DFT results

| Crystal | Symmetry | System | Method | Remark | Result | experiment |
|---|---|---|---|---|---|---|
| Co3GaAl2 | P4/mmm | (110) surface, 4.0 Å film | TASK | doubtful | workfunction 4.32 eV | - |
| Ca₂Au₃Bi | P6/mmm | strontium substituting for calcium (next to 12 Au and 2 Ca), 1 in 12 | r2SCAN | doubtful | mean density of states in a window of roughly ±0.4 eV centred on EF 0.334 states/eV per atom | - |
| LaNiSb | P6₃/mmc | - | LDA | doubtful: it includes the strain energy of another functional's geometry | formation energy from the elements -0.87 eV atom⁻¹ | - |
| ScAgTiS₄ | Imma | - | HSE06 | doubtful: it includes the strain energy of another functional's geometry | formation energy from the elements -1.42 eV atom⁻¹ | - |
| RbAg₃Se₂ | P3̄m1 | chlorine substituting for selenium, 1 in 12 | LDA | - | computed ε(lowest unoccupied) − ε(highest occupied) 0.091 eV | - |
| ordered ZnS₀.₄Se₀.₂Te₀.₄ | R3m | - | r2SCAN | - | formation energy from the elements -0.73 eV atom⁻¹ | - |
| SrAuZn2Sn | I4mm | Ge substituting for Sn, 20% Ge | TASK | - | mean density of states in a window of roughly ±0.4 eV centred on EF 0.289 states/eV per atom | - |
| La₂STe₂ | Cmc2₁ | bismuth substituting for tellurium (10-fold site), 1 in 12 | LDA | doubtful: it includes the strain energy of another functional's geometry | substitution energy E_sub 2.17 eV | - |
| Ca3Hf2TiIr3Ga3 | Imm2 | - | PBEsol | - | electron effective mass m* 0.90 m₀ | - |
| full-Heusler MgPd₂Sb | - | (110) facet, 9.1 Å film | HSE03+SOC | doubtful: it includes the strain energy of another functional's geometry | E_surf 0.75 J m-2 | - |
| ZnP₂ | Pna2₁ | (100) facet, 13.8 Å film | HISS | - | computed Eg 2.47 eV | bulk ZnP2 (P41212): band gap 2.18 eV (single crystal, 293 K) |
| LaRh₃ | C2/m | iridium substituting for rhodium (site 3 of 3), 1 in 27 | r²SCAN+D3(BJ)-ATM | - | mean density of states in a window of roughly ±0.4 eV centred on EF 0.910 states/eV per atom | - |